Computed values

HSE12s gives monoclinic tungsten trioxide (P2_1/c, No. 14) a calculated electronic band gap of 2.82 eV. Measurements on it find a band gap of 2.8 eV (approximate).

DFT (r2SCAN) gives ordered GaSb0.5As0.5 (Cm, No. 8) a volume per atom of 26.0 Å3/atom.

r²SCAN+SOC predicts that Ca2ZnAl3 (R-3m, No. 166) has an electronic density of states near the Fermi level (within about 0.2 eV) of 0.499 states/eV per atom.

mTASK gives BiGaS3 (P21/m) an effective mass of electrons of 0.52 m_e.

SevenNet-0 (machine-learned potential) predicts that CuPt7Ge2 (Cm) has a volume per atom of 16.5 Å3/atom.

DFT (r2SCAN) predicts that MoN (P63/mmc) (-2.4% biaxial strain in the (11-20) plane) has a minimum optical phonon frequency ω_min at the Γ point (imaginary modes negative) of 120.5 1/cm.

LAK predicts that Mg3HgS2Te2 (P3m1) (remark: doubtful: it includes the strain energy of another functional's geometry) has a formation energy of -0.95 eV per atom.

WC predicts that IrBiS (P2_13, No. 198) has a calculated electronic band gap of 0.73 eV.

DFT (PBEsol) gives ordered Mg0.8Cd0.2Se (R3m, No. 160) an ε(0) of 7.8.

rVV10 gives C2Cl4S2 (P2_1/c, No. 14) (at p = 1.5 GPa) a calculated minimum vertical band gap of 2.649 eV.

PET-OMat-S (machine-learned potential) gives CaAu2Sn2 (P2_1/m, No. 11) a minimum optical phonon frequency ω_min at the Γ point (imaginary modes negative) of 21.18 1/cm.

r²SCAN+D3(BJ) predicts that orthorhombic bismuth sulfide (-2.4% [001] uniaxial strain) has a volume per atom of 24.8 Å3/atom. As measured, unstrained Bi2S3 (Pnma) has a volume of 24.91 Å³/atom (diffraction).